First-principles data

ordered Ge₀.₂₅Si₀.₇₅O₂ in No. 47 by rSCAN -> theoretical smallest direct gap 4.699 eV
ordered Ge₀.₃₇₅Si₀.₆₂₅ in No. 25, +3% biaxial strain parallel to (001) by r2SCAN -> theoretical smallest direct gap 0.328 eV
SnSiO4 in R-3m by r2SCAN -> theoretical smallest direct gap 3.314 eV
ZnSnO₃ in No. 155, -1% biaxial strain parallel to (0001) by HSE06@PBE -> theoretical smallest direct gap 3.112 eV; vs observed: unstrained ZnSnO3 (R-3): optical gap = 3.7 eV (at an unstated temperature, by optical absorption)
ordered In₀.₂₅Ga₀.₇₅Se in No. 156 by HSE06@PBE -> theoretical smallest direct gap 1.235 eV
SrGa₂Se₄ in No. 66 by r2SCAN -> theoretical smallest direct gap 2.315 eV
galena (PbS) in Fm-3m by B3PW91 -> theoretical smallest direct gap 1.347 eV; vs observed: smallest direct gap = 0.41 eV (rocksalt, 300 K)
ordered Mg₀.₅Zn₀.₅O in No. 156 by GW (G0W0@PBE) -> theoretical smallest direct gap 3.415 eV; vs observed: Mg0.5Zn0.5O (alloy, P63mc): band gap = 4.5 eV (film)